First-principles data

[RPBE] HfTe2 (No. 164): density of electronic states g(E) within roughly 0.2 eV on either side of the Fermi level = 0.284 states/eV per atom, mean Fermi speed = 5.164 10⁵ m/s
[MACE-MPA-0 (machine-learned potential)] ordered InP0.5As0.25Sb0.25 (No. 115), under biaxial strain of +1.5% in the (001) plane, other dimensions fixed: energy difference ΔE with respect to the unstrained lattice = 4.793 meV atom⁻¹, mean in-plane stress σ_∥ (positive = tensile) = 1.676 GPa
[DFT-PBEsol] ordered Hf0.5Ti0.5VO4 (No. 21) (remark: doubtful): density of electronic states g(E) within roughly 0.4 eV on either side of the Fermi level = 0.429 states/eV per atom, electron spin polarization in an energy window around E_F = 89.13 %
[rVV10] ScSnGeSbSe5 (No. 156), -2% isotropic strain within the (0001) plane (remark: doubtful: the gap is so narrow that the bands may be inverted): CBM effective mass = 0.57 m_0
[MS2] PtSi (No. 225): calculated band gap E_g = 0.00 eV; vs lab value: PtSi (phase not stated): band gap 0 eV (metallic, no gap)
[DFT-PBE] HfNb2MoN4 (No. 8), ε_[001] = -1.5%, uniaxial: volume per atom = 10.7 Å^3/atom
[MACE-MPA-0 (machine-learned potential)] Cs2AgAlF6 (No. 225): volume per atom = 17.3 Å^3/atom
[WC] InAl2Sb3 (No. 156): volume per atom = 30.9 Å^3/atom
[PET-OMAD-S (machine-learned potential)] cubic PbHfO3 (No. 221): volume per atom = 13.9 Å^3/atom; vs lab value: PbHfO3 (Pbam): volume 14.12 Å³/atom (diffraction)
[DFT-PBE] ZnNiTi2O6 (No. 146) (remark: doubtful): harmonic mean of the directional hole effective masses = 4.211 m_0
[DFT-PBE] ordered MgGe0.5Si0.5O3 (No. 146), ordered R3 structure with 25% unlike-atom pairs: volume per atom = 9.5 Å^3/atom
[MACE-MPA-0 (machine-learned potential)] RuIrO4 (Cmmm), -2.4% biaxial strain in the (010) plane, other dimensions held: energy difference ΔE with respect to the unstrained lattice = 26.91 meV atom⁻¹, mean in-plane stress σ_∥ (positive = tensile) = -17.36 GPa
[DFT-PBE] ordered Ge0.75Si1.25C (No. 6), 15 GPa: density of electronic states g(E) within roughly 0.4 eV on either side of the Fermi level = 0.176 states/eV per atom
[DFT-r2SCAN] MgInSe2I (No. 10): CBM effective mass = 0.17 m_0
[DFT-PBE] L10 NiFe (P4/mmm), -0.75% uniaxial strain along [001]: density of electronic states g(E) within roughly 0.2 eV on either side of the Fermi level = 0.634 states/eV per atom, mean Fermi speed = 4.580 10⁵ m/s, electron spin polarization in an energy window around E_F = -48.64 %, largest single-site spin moment (m_max) = 2.689 μ_B, energy difference ΔE with respect to the unstrained lattice = 0.503 meV atom⁻¹, uniaxial normal stress (compression negative) = -1.570 GPa; vs lab value: unstrained Fe0.5Ni0.5 (alloy, Fm-3m): ordered moment 2.54 μB (single crystal, for Fe, 300 K, disordered, neutron scattering)
[DFT-r2SCAN] La2TiO5 (No. 62), -2% isotropic strain within the (010) plane: d_max from Ti to its first coordination shell = 2.042 Å, strain perpendicular to the (010) plane = 1.769 %
[MACE-MPA-0 (machine-learned potential)] PdCoSi2 (P21/m): volume per atom = 13.1 Å^3/atom
[DFT-PBE] TlO4Cl (No. 216): volume per atom = 19.7 Å^3/atom; vs lab value: volume 18.36 Å³/atom (diffraction)
[PBE0@PBE] InGaS3 (No. 12), -1% isotropic strain within the (100) plane: calculated smallest valence-to-conduction band gap at the same k-point = 2.422 eV; vs lab value: unstrained InGaS3 (P61): band gap 2.73 eV (imaging spectroscopic ellipsometry)
[DFT-PBE] TiZn2 (No. 194), -1.5% [11-20] uniaxial strain, lateral dimensions fixed: ⟨d_NN⟩ = 2.610 Å, minimum first-shell coordination distance d_min of Zn = 2.427 Å, d_max from Zn to its first coordination shell = 2.947 Å
[GW (G₀W₀@PBE)] ordered GaSb0.25P0.75 (No. 215): calculated smallest valence-to-conduction band gap at the same k-point = 0.968 eV
[SevenNet-l3i5 (machine-learned potential)] Ti4CoAl7 (Imm2): G_VRH = 44.90 GPa, Hill-averaged Young's modulus = 119.9 GPa
[PBE+D3(BJ)] InTe, ultrathin sheet: average in-plane Young's modulus of the sheet = 40.71 N/m
[rev-vdW-DF2] ordered Hf0.5Zr0.5SeTe (No. 10): density ρ = 6.833 g/cm³, ⟨d_NN⟩ = 2.749 Å, a-axis lattice constant = 6.534 Å, b-axis lattice constant = 3.830 Å, cell length c = 6.637 Å, cell angle beta (conventional cell) = 92.55 degrees